Computed values

hexagonal close-packed Mg
functional: MEAM (force field)
atomic volume: 23.2 Å^3/atom
lab value: volume 23.79 Å³/atom (diffraction)

ordered TiGa₀.₅Al₀.₅ (P4/mmm), (001) in-plane biaxial strain of +2.25%
functional: DFT (PBE)
atomic volume: 16.4 Å^3/atom

ferroelectric LiNbO₃
functional: PET-OMAD-S (machine-learned potential)
atomic volume: 10.5 Å^3/atom
lab value: volume 10.62 Å³/atom (293 K, diffraction)

ZrS₂ (I4₁/amd)
functional: PET-OMAD-S (machine-learned potential)
atomic volume: 22.8 Å^3/atom

NaYbSe₂ (R-3m), under uniaxial strain of -2% in the [1-100] direction
functional: DFT (PBE)
atomic volume: 24.9 Å^3/atom
lab value: unstrained NaYbSe2 (R-3m): volume 24.67 Å³/atom (298 K, diffraction)

theta-TaN (P-6m2), +1.6% uniaxial strain along [1-100]
functional: revPBE
atomic volume: 11.2 Å^3/atom
lab value: unstrained TaN (P-6m2): volume 10.78 Å³/atom (diffraction)

hexagonal ZnTiO₃
functional: DFT (PBEsol)
atomic volume: 10.3 Å^3/atom

ordered In₀.₇₅Ga₀.₂₅P₀.₇₅Sb₀.₂₅ (Pm), under uniaxial strain of -1% in the [010] direction
functional: PET-MAD-S 1.6 (machine-learned potential)
atomic volume: 26.3 Å^3/atom

Ti5MoAl10 (P4mm)
functional: DFT (PBEsol)
atomic volume: 15.5 Å^3/atom

NbPtSe₂Te₂ (P2/m)
functional: PBE+D3(BJ)
atomic volume: 24.0 Å^3/atom

rutile-type ZrO2 (P42/mnm), -2.25% biaxial strain in the (001) plane
functional: DFT (PBE)
atomic volume: 12.6 Å^3/atom
lab value: unstrained ZrO2 (P21/c): volume 11.88 Å³/atom (diffraction)

VCr₂Ta₃C₆ (P3)
functional: DFT (PBE)
atomic volume: 10.8 Å^3/atom

SnFe₂F₆ (P4₂/mnm)
functional: PBE+U
atomic volume: 14.8 Å^3/atom

LaYF₆ (P2/m)
functional: SCAN
atomic volume: 16.0 Å^3/atom

ordered Sc₀.₅Al₀.₅N (R-3m)
functional: r2SCAN meta-GGA
atomic volume: 9.9 Å^3/atom

ZrSi₂O₆ (C222), under uniaxial strain of -2% in the [100] direction
functional: PET-OMAD-S (machine-learned potential)
atomic volume: 17.0 Å^3/atom